Task: estimate the HSE06 result for InHgCsCl6 [No. 149].
Answer: calculated Eg 4.19 eV

Q: What does HISS give for Mo3As2P [P-62c]?
A: The calculated Eg is 0.00 eV.

Q: What does HISS give for Zn4CdSTe4 [No. 82]?
A: The calculated Eg is 2.48 eV.

Q: What does HISS+SOC give for PbCd4S3Te2 [No. 160] (using the Cd4HgS3Te2 cell parameters)?
A: The calculated Eg is 1.10 eV.

Q: What does HSEsol give for ZnAuPd [No. 8] ((001) plane strained biaxially by -1.5%)?
A: The calculated Eg is 0.00 eV.

Task: estimate the vdW-DF3-opt2 result for Mg3Zn2O5 [C2/m].
Answer: calculated Eg 2.60 eV

Q: What does MS1 give for In4N2PBi [P3m1]?
A: The calculated Eg is 0.00 eV.

Task: estimate the HSE06 result for Cu8Mn [No. 139] (remark: not the ground state).
Answer: calculated Eg 0.00 eV

Task: estimate the PBEsol+DMFT result for AuCuRuV [No. 47].
Answer: calculated Eg 0.00 eV

Task: estimate the HSE06 result for ZnNaCs2F6 [No. 225] (under an applied pressure of 8 GPa).
Answer: calculated Eg 0.00 eV

Q: What does PBEsol give for ZrLaBa2O6 [No. 12] (uniaxially strained by -1.6% along [010])?
A: The calculated Eg is 0.00 eV.

Q: What does HSE06+D3 give for GaBrI2 [No. 12] (under an applied pressure of 1.5 GPa)?
A: The calculated Eg is 3.39 eV.

Task: estimate the HSE06 result for In2Ni2Sr [No. 139].
Answer: calculated Eg 0.00 eV

Q: What does HSE06 give for YAlO3 [Imma]?
A: The calculated Eg is 5.98 eV.

Task: estimate the HSE06 result for hafnium(IV) oxide [No. 12] (using the TiO2 cell parameters).
Answer: calculated Eg 6.56 eV
In experiments on unstrained HfO2 (phase not stated), the band gap is 5.9 eV.

Q: What does PBEsol+D3(BJ) give for GaIn2N3 [No. 164] (under an applied pressure of 15 GPa)?
A: The calculated Eg is 0.76 eV.

Task: estimate the HSE06 result for Zr2Ta3CN4 [No. 156].
Answer: calculated Eg 0.00 eV

Q: What does WC give for TaNO [I41md] (+0.75% biaxial strain in the (001) plane)?
A: The calculated Eg is 1.46 eV.
In the lab, TaNO (phase not stated) shows a band gap of 2.4 eV (n-type).

Task: estimate the HSE06 result for CuW7 [No. 12].
Answer: calculated Eg 0.00 eV

Q: What does LDA give for SrBrI [No. 12]?
A: The calculated Eg is 3.78 eV.
Measurements on SrBrI (Pnma) find an optical gap of 5.7 eV (78 K).

Task: estimate the HSE06 result for CdPb3S4 [R3m] (at 0.5 GPa).
Answer: calculated Eg 1.51 eV

Task: estimate the HSE06 result for Cd7S2Se2Te3 [No. 12].
Answer: calculated Eg 0.00 eV

Q: What does GW (G0W0@HSE06) give for cubic TaBiBa2O6 [No. 225]?
A: The calculated Eg is 4.21 eV.
When TaBiBa2O6 (R-3) is measured, the band gap is 3.2 eV (film, 40 nm, optical absorption).

Q: What does LDA give for SnGe2SiS8 [P-4]?
A: The calculated Eg is 2.18 eV.

Task: estimate the HSE06 result for Mo5Ta [No. 12].
Answer: calculated Eg 0.00 eV

Task: estimate the vdW-DF-cx result for KBrCl2 [No. 166] (using the RbBrCl2 cell parameters).
Answer: calculated Eg 2.01 eV

Q: What does GW (G0W0@r2SCAN) give for SnSr2S3Se [No. 40]?
A: The calculated Eg is 3.79 eV.

Q: What does B1WC give for In2SnS5 [P1]?
A: The calculated Eg is 2.38 eV.

Task: estimate the r2SCAN result for ZnNa2O2 [No. 166] (using the Na2NiO2 cell parameters).
Answer: calculated Eg 0.00 eV

Task: estimate the SCAN0 result for hexagonal zinc monosulfide.
Answer: calculated Eg 4.43 eV
Experimentally, it has a band gap of 3.91 eV (2H, 2 K, gap at Gamma).

Q: What does PBEsol+DMFT give for Pt4Mn [No. 87] (remark: not the ground state)?
A: The calculated Eg is 0.00 eV.

Q: What does optB88-vdW give for LuScIn4S8 [C2/m] (-3% biaxial strain in the (010) plane)?
A: The calculated Eg is 0.00 eV.